Calculated properties

Nb5SiAs2 [No. 140], (101) surface plane, 11.4 Å slab | hybrid DFT (HSE06) | vacuum work function: 3.9 eV
Ba2PI [No. 166] | MACE-MPA-0 (machine-learned potential) | lowest zone-center optical phonon frequency (negative if imaginary): 52.64 cm-1
Ba3NiRu2Ir3Sb2As4 [P1] | r2SCAN+rVV10 | D(E) averaged from about 0.4 eV below to about 0.4 eV above EF: 0.550 states/eV per atom
CaTi2O4-type magnesium aluminium oxide, C dopant on an O site (C_O) (next to 3 Al), 1 out of 24 | mTASK | net μ_spin per cell: 1.99 μ_B | maximum local spin moment: 0.814 μ_B
Ga2MnWO8 [No. 65], (100) surface plane, 9.5 Å slab | hybrid DFT (HSE06) | calculated VBM–CBM gap: 0.9 eV
Zr4CoPt [No. 97], (100) surface plane, 9.7 Å slab | r2SCAN+rVV10 | calculated VBM–CBM gap: 0.0 eV
YScIn2N4 [No. 11], (010) surface plane, 8.3 Å slab | DFT (PBEsol) | specific surface energy: 2.1 J/m2
CsRbY2Se4 [No. 187], (11-20) surface plane, 4.2 Å slab | hybrid DFT (HSE06) | VBM depth below vacuum: 5.6 eV
AgCoF4 [Cmmm], Zn substituting for Co, 1 in 4 | DFT (r2SCAN) (remark: not the ground state) | unit-cell edge length a: 7.138 Å | lattice constant b: 7.332 Å | c: 3.128 Å | average of the 6 shortest interatomic distances from the doping site: 2.050 Å | relative change in volume per atom: -0.680 %
beta-tellurium(VI) oxide, Ru dopant on a Te site (Ru_Te), 1 out of 8 | hybrid DFT (HSE06) (remark: doubtful) | calculated width of the largest electronic gap close to EF: 1.140 eV; vs expt.: undoped TeO3 (VF3-type rhombohedral (phase I, beta-TeO3), R-3c): band gap = 3.25 eV (powder)
Ca4MgTe5 [No. 166] | DFT-LDA | calculated VBM–CBM gap: 1.4 eV
HfV2WO10 [No. 75], Si dopant on a vanadium site (Si_V), 1 out of 4 | DFT (r2SCAN) | unit-cell edge length a: 6.751 Å | c: 4.088 Å | average of the 4 shortest interatomic distances from the doping site: 1.630 Å | relative change in volume per atom: -0.976 %